Simulation summary

Calculations on CsRbSnI6 [F-43m] with DFT-PBEsol yield a cell parameter a of 11.51 Å.

With DFT-PBEsol, we obtain for C incorporated on the N sublattice (CN) (site 4 of 6) in monoclinic Al<sub>3</sub>B<sub>5</sub>N<sub>8</sub> [Cm, monoclinic] (1/16 substitution) a cell parameter a of 9.758 Å, a cell parameter along the b axis of 5.470 Å, a length of lattice vector c of 4.869 Å, an average distance from the dopant site to its 2 nearest neighbors of 1.585 Å and a volume change per atom of 0.887 %.

With PBE+D3(BJ), we obtain for BeBr2 [Ibam] a cell parameter a of 5.503 Å, a cell parameter along the b axis of 10.42 Å and a length of lattice vector c of 5.501 Å. Experiment gives it a = 5.569, b = 10.405, c = 5.543 Å (diffraction, on the paper's own axes).

With DFT-PBEsol, we obtain for orthorhombic Ti<sub>2</sub>Pt<sub>2</sub>AlAs [Pmn2<sub>1</sub>, orthorhombic] a cell parameter a of 3.851 Å, a cell parameter along the b axis of 6.380 Å, a length of lattice vector c of 7.518 Å, a mass density of 10.57 g/cm^3, a mean nearest-neighbour distance of 2.515 Å and a closest atom–atom distance of 2.441 Å.

Calculations on C incorporated on the N sublattice (CN) (next to 2 Hf and 4 Ti) in orthorhombic HfTi<sub>3</sub>N<sub>2</sub> [Pmn2<sub>1</sub>, orthorhombic] (C doping level: 25%) with DFT-r2SCAN yield a cell parameter a of 3.112 Å, a cell parameter along the b axis of 10.08 Å, a length of lattice vector c of 5.078 Å, an average distance from the dopant site to its 6 nearest neighbors of 2.151 Å and a volume change per atom of 1.541 %.

Calculations on P on the Se site (PSe) (next to 2 Re and 1 W) in monoclinic W3ReS6Se2 [Cm, No. 8] (16.7% P) with PBE+D3(BJ) yield a cell parameter a of 12.37 Å, a cell parameter along the b axis of 3.176 Å, a length of lattice vector c of 10.94 Å, an average distance from the dopant site to its 3 nearest neighbors of 2.424 Å and a volume change per atom of -0.345 %.

With PBE+D3(BJ), we obtain for monoclinic NbWS<sub>2</sub>Se<sub>2</sub> [Pm, monoclinic] a cell parameter a of 5.714 Å, a cell parameter along the b axis of 3.300 Å, a length of lattice vector c of 6.378 Å, a mass density of 7.244 g/cm^3, a mean nearest-neighbour distance of 2.457 Å and a conventional-cell β of 108.1 deg.

Calculations on Ge incorporated on the Al sublattice (GeAl) (site 1 of 2) in rhombohedral ScInAl<sub>2</sub>S<sub>6</sub> [R3, rhombohedral] (1/8 substitution) with DFT-r2SCAN yield a cell parameter a of 6.319 Å, a length of lattice vector c of 16.99 Å, an average distance from the dopant site to its 6 nearest neighbors of 2.535 Å and a volume change per atom of 0.925 %.

With DFT-PBE, we obtain for tetragonal WTiO<sub>4</sub> [I-4m2, tetragonal] a cell parameter a of 3.936 Å, a length of lattice vector c of 8.717 Å, a mass density of 7.272 g/cm^3, a mean nearest-neighbour distance of 1.970 Å and a closest atom–atom distance of 1.969 Å.

With DFT-PBE, we obtain for monoclinic Ga<sub>4</sub>GeS<sub>8</sub> [C2/m, monoclinic] (remark: doubtful) a cell parameter a of 17.50 Å, a length of lattice vector c of 12.61 Å and a closest atom–atom distance of 2.241 Å.

Calculations on Zr incorporated on the Hf sublattice (ZrHf) in monoclinic Hf<sub>2</sub>Ti<sub>3</sub>N<sub>5</sub> [C2/m, monoclinic] (Zr doping level: 25%) with DFT-PBEsol yield a cell parameter a of 10.19 Å, a cell parameter along the b axis of 3.077 Å, a length of lattice vector c of 7.509 Å, an average distance from the dopant site to its 6 nearest neighbors of 2.220 Å and a volume change per atom of 0.437 %.

Calculations on As incorporated on the Ge sublattice (AsGe) in cubic Ti<sub>4</sub>GeC<sub>3</sub> [P-43m, cubic] (1/4 substitution) with DFT-PBE yield a cell parameter a of 4.977 Å, an average distance from the dopant site to its 4 nearest neighbors of 2.436 Å and a volume change per atom of -0.017 %.